We ran r²SCAN+U on MnIn<sub>2</sub>HfO<sub>6</sub> in R3 and found that its mean atomic volume is 12 Å^3/atom.
We ran r²SCAN on Ba2CaWO6 in R-3 and found that its mean atomic volume is 15 Å^3/atom. In experiments on Ba2CaWO6 (I4/m), the volume is 14.76 Å³/atom (diffraction).
We ran r²SCAN on BaPd<sub>5</sub>Ga<sub>3</sub> in Cmcm and found that its mean atomic volume is 19 Å^3/atom.
When Au<sub>6</sub>Zn<sub>2</sub>Al in C2/m is calculated with r²SCAN, the mean atomic volume is 16 Å^3/atom.
We ran r²SCAN on Co<sub>5</sub>CuGe<sub>3</sub> in P6<sub>3</sub>/mcm and found that its mean atomic volume is 12 Å^3/atom.
We ran r²SCAN+U on Ba<sub>2</sub>Fe(BO<sub>3</sub>)<sub>2</sub> in P-1 and found that its mean atomic volume is 13 Å^3/atom.
We ran r²SCAN on Sr<sub>2</sub>Pd<sub>6</sub>ZnAs in C2/m and found that its mean atomic volume is 21 Å^3/atom.
When MgGaAl4 in Cmmm is calculated with r²SCAN, the mean atomic volume is 17 Å^3/atom.
When CaMg<sub>3</sub>Ge<sub>2</sub> in C2/m is calculated with r²SCAN, the mean atomic volume is 22 Å^3/atom.
We ran r²SCAN on LiAgCl2 in I-42d and found that its mean atomic volume is 23 Å^3/atom.
When YRu<sub>3</sub>Si<sub>2</sub> in P6/mmm is calculated with r²SCAN, the mean atomic volume is 16 Å^3/atom.
When Cs<sub>3</sub>Na<sub>2</sub>TiP<sub>3</sub> in Cmce is calculated with r²SCAN+rVV10, the mean atomic volume is 30 Å^3/atom.
When GaBi in P2<sub>1</sub>/m is calculated with r²SCAN+rVV10, the mean atomic volume is 26 Å^3/atom.
When SrSn<sub>4</sub>Se<sub>5</sub> in Immm is calculated with r²SCAN+rVV10, the mean atomic volume is 28 Å^3/atom.
We ran r²SCAN on TiTa4Mo5 in P4/mmm and found that its mean atomic volume is 16 Å^3/atom.
When K<sub>4</sub>NaCu<sub>3</sub>F<sub>12</sub> in Im-3m is calculated with r²SCAN, the mean atomic volume is 13 Å^3/atom.
We ran r²SCAN+rVV10 on C11H14N2O5 in P-1 and found that its mean atomic volume is 9 Å^3/atom.
When K<sub>2</sub>Mn<sub>3</sub>V<sub>2</sub>O<sub>8</sub>(CO<sub>3</sub>) in P6<sub>3</sub>/m is calculated with r²SCAN+U, the mean atomic volume is 14 Å^3/atom. In experiments on it, the volume is 13.81 Å³/atom (293 K, diffraction).
When Au in R-3m is calculated with r²SCAN, the mean atomic volume is 18 Å^3/atom. In the lab, Au (Fm-3m) shows a volume of 16.96 Å³/atom (diffraction).
When Ti<sub>2</sub>IrPdGa<sub>2</sub> in P-6m2 is calculated with r²SCAN, the mean atomic volume is 15 Å^3/atom.
When Au<sub>4</sub>InGa<sub>2</sub> in R-3m is calculated with r²SCAN, the mean atomic volume is 20 Å^3/atom.
When Ca<sub>4</sub>PdIn in C2/c is calculated with r²SCAN, the mean atomic volume is 30 Å^3/atom.
When Ag<sub>2</sub>PbZrCl<sub>8</sub> in P-1 is calculated with r²SCAN+rVV10, the mean atomic volume is 26 Å^3/atom.
We ran r²SCAN+U on NiPtPoO<sub>6</sub> in P4<sub>2</sub>nm and found that its mean atomic volume is 12 Å^3/atom.